Calculations on GdNi2Ga9 in P6/mmm with PBE+U yield a largest spin moment on one atom of 7.030 μB.

With optB86b-vdW, we obtain for ReLi2Cl6 in R-3, #148 (remark: not the ground state) a largest spin moment on one atom of 2.331 μB.

Calculations on Bi2RuFeO6 in R3 (-1% biaxial strain in the (0001) plane) with PBEsol yield a largest spin moment on one atom of 3.595 μB, an energy relative to the unstrained cell of 1.752 meV/atom and a mean in-plane stress, positive in tension of -2.202 GPa.

Calculations on K2NaMnAs2 in Ibam with PBE yield a largest spin moment on one atom of 3.690 μB.

With PBE, we obtain for Y3Co2Ge2 in Pbcm, #57 a largest spin moment on one atom of 0.000 μB.

With PBEsol, we obtain for Li4RuIrO6 in C2, #5 (under biaxial strain of +2.4% in the (010) plane) a largest spin moment on one atom of 1.285 μB.

Calculations on MnPS3 in C2/m, #12 with r²SCAN yield a largest spin moment on one atom of 4.355 μB. Measurements on it find an ordered moment of 4.43 μB (monoclinic layered, antiferromagnetic, for Mn, neutron powder diffraction).

Calculations on EuSc2Se4 in Pnma, #62 with PBE+U yield a largest spin moment on one atom of 6.730 μB.

With PBE+U, we obtain for CaNi4O7 in C2/c, #15 a largest spin moment on one atom of 2.000 μB.

Calculations on an isolated sheet of Mg2FeO6 with HSE06 yield a largest spin moment on one atom of 3.143 μB.

Calculations on Fe3NiAsP in Pmc21, #26 with PBE yield a largest spin moment on one atom of 2.350 μB.

Calculations on Ni2WO6 in P42/mnm with PBE+U yield a largest spin moment on one atom of 1.500 μB.